{"formula": "V2Mn3Al", "sg": "Cmmm", "case": "+1.6% uniaxial strain along [100], other dimensions held", "xc": "DFT-PBEsol", "remark": "doubtful; without LO-TO splitting", "ω_max(Γ) [cm⁻¹]": 412}
{"formula": "intermetallic MgHfGa2", "sg": "No. 123", "xc": "DFT-r2SCAN", "remark": "without LO-TO splitting", "ω_max(Γ) [cm⁻¹]": 302}
{"formula": "cesium magnesium beryllium fluoride (CsMgBeF5)", "sg": "No. 1", "xc": "PET-MAD-S 1.6 (machine-learned potential)", "remark": "without LO-TO splitting", "ω_max(Γ) [cm⁻¹]": 936}
{"formula": "BaIrF6", "sg": "R-3m", "case": "+1.5% biaxial strain in the (11-20) plane, other dimensions held", "xc": "DFT-r2SCAN", "remark": "doubtful: the cells may be in different spin or electronic states, so their differences needn't come from the stated change; without LO-TO splitting", "ω_max(Γ) [cm⁻¹]": 616}
{"formula": "CuAu-ordered AlGaAs2", "case": "external pressure of 1 GPa", "xc": "DFT-PBEsol", "remark": "without LO-TO splitting", "ω_max(Γ) [cm⁻¹]": 373}
{"formula": "Zn3HgSeTe3", "sg": "No. 160", "case": "external pressure of 2 GPa", "xc": "Stillinger-Weber (force field)", "remark": "without LO-TO splitting", "ω_max(Γ) [cm⁻¹]": 312}
{"formula": "tungsten vanadium nitride (WV3N4)", "sg": "No. 35", "xc": "DFT-PBEsol", "remark": "without LO-TO splitting", "ω_max(Γ) [cm⁻¹]": 685}
{"formula": "rubidium hafnium iodide (Rb2HfI6)", "sg": "No. 148", "xc": "rVV10", "remark": "without LO-TO splitting", "ω_max(Γ) [cm⁻¹]": 146}
{"formula": "barium nickel phosphide (BaNi2P2)", "sg": "No. 139", "case": "(001) biaxial strain, ε = +3.6%", "xc": "DFT-r2SCAN", "remark": "without LO-TO splitting", "ω_max(Γ) [cm⁻¹]": 319}
{"formula": "In5N2P2As", "sg": "R3m", "xc": "DFT-r2SCAN", "remark": "without LO-TO splitting", "ω_max(Γ) [cm⁻¹]": 533}
{"formula": "TiGe2O6", "sg": "No. 162", "xc": "SevenNet-l3i5 (machine-learned potential)", "remark": "without LO-TO splitting", "ω_max(Γ) [cm⁻¹]": 710}
{"formula": "intermetallic Fe2Co3Pt", "sg": "No. 99", "xc": "SevenNet-0 (machine-learned potential)", "remark": "doubtful: it relaxed to a cell whose proportions differ from the given one's by over 8%; without LO-TO splitting", "ω_max(Γ) [cm⁻¹]": 325}
{"formula": "anatase TiO2", "sg": "No. 141", "case": "(100) biaxial strain, ε = +2%", "xc": "DFT-PBEsol", "remark": "without LO-TO splitting", "ω_max(Γ) [cm⁻¹]": 632, "expt.": "unstrained TiO2 (anatase, I41/amd): highest zone-centre phonon 639 cm⁻¹ (powder, Raman)"}
{"formula": "Tl2WO4", "sg": "I-42m", "xc": "DFT-r2SCAN", "remark": "without LO-TO splitting", "ω_max(Γ) [cm⁻¹]": 925}
{"formula": "manganese gallium silicide (Mn2GaSi)", "sg": "No. 123", "xc": "optPBE-vdW", "remark": "without LO-TO splitting", "ω_max(Γ) [cm⁻¹]": 362}
{"formula": "Fe2Ni3Ag", "sg": "P4/mmm", "xc": "DFT-PBEsol", "remark": "without LO-TO splitting", "ω_max(Γ) [cm⁻¹]": 291}